First-principles data

Within r2SCAN, ordered Ta₅Ge₂.₅Si₀.₅ [F222] is found to have an a of 9.344 Å, a cell length b of 9.348 Å and a unit-cell parameter c of 12.01 Å. the LaYAgZn (110) surface [F4̄3m] (12.9 Å thick film) was studied in r2SCAN, where its vacuum work function equals 3.1 eV. Within PET-OMAD-S (machine-learned potential), CuInS2 [Pnma] is found to have an atomic volume of 19 Å3/atom. When CuInS2 (I-42d) is measured, the volume is 21.04 Å³/atom (diffraction). Within PET-MAD-S 1.6 (machine-learned potential), Mo-site Ta (Ta_Mo) in MoP [P3m1] (on 1 of 18 sublattice sites) is found to have a substitution energy of -0.4 eV. the Ti₂MoGa₂ (100) surface [P4/mbm] (13.5 Å thick film) was studied in SevenNet-0 (machine-learned potential), where its surface energy equals 1.9 J/m². the Cs₂CuBrCl₆ (100) surface [I4/mmm] (3.7 Å thick film) was studied in LDA, where its conduction band minimum below the vacuum level equals 6.1 eV. L10 FeNi [P4/mmm] was studied in PBEsol (remark: doubtful), where its near-EF spin polarization equals -23.47 %. Within HSE06, the TaO₂ (001) surface [P2₁/c] (7.6 Å thick film) is found to have a mean density of states in a window of roughly ±0.2 eV centred on EF of 0.260 states/eV per atom. Hf substituting for Li in Li [Immm] (1 in 48) was studied in HSE06, where its mean density of states in a window of roughly ±0.4 eV centred on EF equals 0.425 states/eV per atom. Within HSE06, the TaV₅C₆ (010) surface [C2/m] (8.9 Å thick film) is found to have a mean density of states in a window of roughly ±0.2 eV centred on EF of 0.292 states/eV per atom. SnHg₃Se₄ [I4̄2m] was studied in r2SCAN (remark: doubtful: the gap is so narrow that the bands may be inverted), where its me* equals 0.24 m_e. Within optB88-vdW, a neutral Hf-on-Te antisite (Hf_Te) (site 3 of 3) in HfSeTe [Cm] (calculated in a cell of 27 atoms) is found to have a mean density of states in a window of roughly ±0.4 eV centred on EF of 0.462 states/eV per atom.